Simulation summary

Q: What does r²SCAN give for AlNb3N4 (space group Pm-3m, No. 221)?
A: The G-modulus is 69 GPa and the Young's modulus is 191 GPa.

Task: estimate the r²SCAN result for Ca7LaN3 (space group P3m1, No. 156).
Answer: r2SCAN square-wire resistivity ρ (w = 8 nm, T = 300 K, any SOC correction included) 38.9 μΩ-cm, Drude momentum relaxation time of electrons at room temperature in r2SCAN, with any spin-orbit coupling correction included 44.3 fs, phonon-limited resistivity at 77 K from the Ziman formula (r2SCAN, including any spin-orbit correction) 2.79 μΩ-cm, plasma frequency ωp (r²SCAN, with any spin-orbit correction) 2.35 eV, temperature coefficient of the phonon-limited resistivity at room temperature (r2SCAN, with any spin-orbit correction) 0.380 % per K and resistivity anisotropy ρ_max/ρ_min 6.16

Q: What does HSEsol give for ordered Hg0.75Zn0.25Se (space group P-43m, No. 215)?
A: The calculated minimum direct band gap is 0.33 eV, the calculated Eg^SOC is 0.20 eV, the D_calc is 7.64 g/cm^3 and the energy relative to competing phases is 10 meV/atom.

Q: What does HSE give for ferric orthophosphate-II?
A: The birefringence Δn (λ = 193 nm, HSE06 bands) is 0.118 and the index of refraction at λ = 193 nm (HSE06) is 1.64.

Task: estimate the r²SCAN result for Ca4CdTl3 (space group I4/mmm, No. 139).
Answer: magnetic moment per atom 0.00 μB/atom

Task: estimate the r²SCAN result for CaAl2As2 (space group R-3m, No. 166).
Answer: D_calc 3.48 g/cm^3, energy relative to competing phases 34 meV/atom and E_coh 3.83 eV atom⁻¹

Q: What does r2SCAN, with independent particles give for LaPd2Si (space group Pnma)?
A: The optical constant k of the film at 193 nm is 1.95, the film RI at 193 nm is 1.60 and the absorber thickness for OD = 3 at λ = 193 nm is 56 nm.

Q: What does r2SCAN+rVV10 give for sodium trihydrogen selenite(100) surface (space group P21/c, No. 14)?
A: The ionization potential is 7.09 eV.

Task: estimate the r²SCAN result for Zn3BeSe4 (space group I-42m) (temperature: 300).
Answer: largest principal value of the r2SCAN BTE lattice thermal conductivity tensor at room temperature 15.45 W/m-K, Tr(κL)/3 of the isotopically pure material at room temperature (BTE, r2SCAN functional) 16.19 W/m-K, four-phonon contribution to the total scattering rate of heat-carrying phonons at room temperature (BTE, r2SCAN) 13.0 %, MFP below which phonons contribute 50% of κ_lat at room temperature (r²SCAN, BTE) 157.5 nm, κ_lat along the a axis at room temperature from the phonon Boltzmann equation in r2SCAN 15.45 W/m-K and component of the lattice thermal conductivity tensor along b at room temperature (DFT-r2SCAN, BTE) 15.45 W/m-K

Q: What does HSE give for Sr4Nb2O9 (space group P21/c, No. 14)?
A: The calculated minimum direct band gap is 4.92 eV, the calculated Eg^SOC is 4.85 eV, the D_calc is 5.23 g/cm^3 and the energy relative to competing phases is 17 meV/atom.

Q: What does r2SCAN, Reuss's bound at 300 K give for zinc-blende Ge0.5Si0.5?
A: The BR (300 K, r2SCAN) is 82.3 GPa.

Q: What does r²SCAN give for perovskite lanthanum titanium trioxide (space group Pnma, No. 62)?
A: The D_calc is 6.27 g/cm^3, the energy relative to competing phases is -18 meV/atom, the E_coh is 6.95 eV atom⁻¹ and the electronic DOS g(EF) is 0.09 per eV per atom.

Task: estimate the r2SCAN+rVV10 result for BaIn3Sn2 (space group C2/m, No. 12).
Answer: D_calc 6.54 g/cm^3, energy relative to competing phases 24 meV/atom, E_coh 3.24 eV atom⁻¹ and electronic DOS g(EF) 0.32 per eV per atom

Task: estimate the r²SCAN result for CsCl-type YAl(310) surface.
Answer: vacuum work function 3.40 eV

Q: What does r²SCAN give for MgPt3Ga3 (space group R3m, No. 160)?
A: The minimum over directions of the r2SCAN phonon-limited resistivity ρ at room temperature is 13.55 μΩ-cm, the resistivity anisotropy ρ_max/ρ_min (r2SCAN) is 2.56, the r2SCAN electron-phonon resistivity at 77 K in the Ziman approximation is 3.56 μΩ-cm, the phonon-limited (1/ρ)(dρ/dT) at room temperature is 0.346 % per K, the Drude relaxation time at room temperature (r2SCAN) is 12.2 fs and the intraband plasma energy at the r2SCAN level is 4.85 eV.

Task: estimate the r²SCAN result for LiYbPb (space group P-6m2).
Answer: bulk elastic modulus 39 GPa

Q: What does r2SCAN+rVV10 give for 2H-molybdenum(IV) selenide?
A: The κ_lat along the a axis at room temperature from the phonon Boltzmann equation in r2SCAN is 49.07 W/m-K, the component of the lattice thermal conductivity tensor along b at room temperature (DFT-r2SCAN, BTE) is 49.07 W/m-K, the lattice contribution to the c-axis thermal conductivity at room temperature from Boltzmann transport theory at the r2SCAN level is 1.64 W/m-K, the MFP below which phonons contribute 50% of κ_lat at room temperature (r²SCAN, BTE) is 124.4 nm, the Tr(κL)/3 of the isotopically pure material at room temperature (BTE, r2SCAN functional) is 36.04 W/m-K and the four-phonon contribution to the total scattering rate of heat-carrying phonons at room temperature (BTE, r2SCAN) is 2.3 %.
Experiment gives it a thermal conductivity of 35 W/(m K) (in the basal plane, 295 K, time-domain thermoreflectance) and a thermal conductivity of 2.5 W/(m K) (along c, 295 K, time-domain thermoreflectance).

Task: estimate the Boltzmann equation in r2SCAN, with S's mass set to 79 result for MgBe2S3 (space group Cc, No. 9) (temperature: 300, mass of: S, mass: 79.0).
Answer: wave-like tunneling fraction of the lattice thermal conductivity at room temperature from the Boltzmann transport equation in r2SCAN with the mass of one element altered 0.93 %, four-phonon scattering fraction for heat-carrying modes at room temperature from the Boltzmann transport equation with r2SCAN and an altered atomic mass for one element 6.0 %, mean free path above which phonons carry half of the heat at room temperature (Boltzmann transport equation, r²SCAN, altered mass for one element) 140.3 nm, lattice thermal conductivity along the a axis at room temperature from the Boltzmann transport equation in r2SCAN with the atomic mass of one element changed 23.61 W/m-K, phonon thermal conductivity along the b axis at room temperature from r²SCAN Boltzmann transport calculations with the mass of one atomic species modified 22.82 W/m-K and phonon thermal conductivity in the c direction at room temperature from the BTE with r2SCAN force constants and one element assigned a different mass 23.87 W/m-K

Task: estimate the r²SCAN result for ilmenite-type zinc tin trioxide (space group R-3, No. 148).
Answer: bulk elastic modulus 170 GPa

Q: What does r²SCAN give for ScHf2Sn (space group Cmcm)?
A: The D_calc is 9.93 g/cm^3, the energy relative to competing phases is 136 meV/atom, the E_coh is 5.33 eV atom⁻¹ and the electronic DOS g(EF) is 0.67 per eV per atom.

Task: estimate the r²SCAN result for BaLa4Ti4O15 (space group P3c1, No. 158).
Answer: G-modulus 75 GPa and Young's modulus 193 GPa

Task: estimate the r²SCAN result for In4Sb2S9 (space group P21/m, No. 11).
Answer: G-modulus 14 GPa and Young's modulus 36 GPa

Q: What does DD-r2SCANH with spin-orbit coupling give for KGe2N3 (space group Cmc21)?
A: The calculated energy band gap is 3.99 eV.

Q: What does r2SCANh give for BeSnAsP (space group Cc, No. 9)?
A: The calculated minimum direct band gap is 1.67 eV, the calculated Eg^SOC is 1.43 eV, the D_calc is 4.65 g/cm^3 and the energy relative to competing phases is 5 meV/atom.

Q: What does Boltzmann equation in r2SCAN+rVV10 give for BaSrMgP2 (space group Cmc21, No. 36) (temperature: 300)?
A: The Tr(κL)/3 at room temperature from DFT (r2SCAN) and the Boltzmann transport equation is 3.28 W/m-K, the lattice thermal conductivity along the least conductive direction at room temperature (BTE, r2SCAN) is 2.38 W/m-K, the κL,max/κL,min at room temperature (r2SCAN, BTE) is 1.84, the mean relative phonon linewidth at room temperature (BTE, r2SCAN) is 1.54 % and the off-diagonal share of the lattice thermal conductivity at room temperature from r2SCAN Boltzmann transport is 3.44 %.

Q: What does HSE give for ZnAlSbTe (space group Pmm2, No. 25)?
A: The volume is 29.3 Å^3/atom.

Q: What does r²SCAN give for Sc4Bi3Te (space group Cmmm, No. 65)?
A: The bulk elastic modulus is 64 GPa.

Task: estimate the AMSET without the carriers' screening of phonons (r2SCAN's bands fitted to HSE06's, with spin-orbit coupling) result for KInTe2 (space group I4/mcm, No. 140).
Answer: μe (AMSET, 600 K) 39 cm2/V·s, AMSET power factor at 600 K and optimal electron doping 8.4 μW/(cm K²), AMSET thermopower at n = 10¹⁹ cm⁻³ and T = 600 K -273 uV/K, peak n-type ZT at 600 K with an assumed lattice thermal conductivity 0.32, second-best-axis μn at 600 K computed with AMSET 34 cm2/V·s and polar optical phonon scattering rate of electrons in the pure crystal at 600 K 138.9 per ps

Task: estimate the r2SCAN+rVV10, from the Fermi surface result for GaSnBi (space group I4mm).
Answer: average Drude plasma frequency 9.00 eV

Q: What does r2SCAN+rVV10, harmonic give for Y2Sn3Sb (space group Amm2, No. 38) (element: Sn)?
A: The 1D u_rms(Sn) at 298 K (r2SCAN+rVV10) is 0.0964 Å.

Task: estimate the r²SCAN result for SrCaYBiO6 (space group P-1, No. 2).
Answer: ε∞ (r2SCAN) 4.17

Q: What does HSE give for Mg2CdSeS2 (space group Cmc21, No. 36)?
A: The calculated minimum direct band gap is 3.44 eV and the calculated Eg^SOC is 3.36 eV.